Simulation summary

Compound & Symmetry & System & Functional & Remark & Volume [Å³ per atom] & experiment \\
\hline
SrPtNi & Imma, orthorhombic & - & r2SCAN meta-GGA & - & 18.3 & - \\
Hg3ZnSe3Te & R3m, rhombohedral & - & HSE06 hybrid DFT & - & 29.1 & - \\
AgCuIn4 & P4/mmm, tetragonal & - & r2SCAN meta-GGA & - & 22.4 & - \\
A15 Mo3Si & Pm-3n, cubic & - & r2SCAN meta-GGA & - & 14.6 & volume 14.64 Å³/atom (diffraction) \\
Co3Ge & Pm-3m & - & r2SCAN meta-GGA & doubtful & 11.6 & - \\
Mg2TiO4 & C2/m, monoclinic & - & HSE06 hybrid DFT & - & 11.5 & - \\
beta-Ti3Au & Pm-3n & - & r2SCAN meta-GGA & - & 16.4 & volume 16.54 Å³/atom (diffraction) \\
Na3Sr3AsSb2 & P-62m, hexagonal & - & r2SCAN meta-GGA & - & 30.4 & - \\
IrSnSe4 & C2/m, monoclinic & +1.6% (100) biaxial strain & HSE06+D3(BJ) & - & 22.1 & - \\
Ga4PSb3 & Cm, monoclinic & -1.6% (001) biaxial strain & r2SCAN meta-GGA & - & 26.0 & - \\
TaWMoSi6 & Fmm2, orthorhombic & - & DFT (PBEsol) & - & 13.7 & - \\
Fr2AgBiBr6 & Fm-3m, cubic & - & PET-MAD-S 1.6 (machine-learned potential) & - & 36.3 & - \\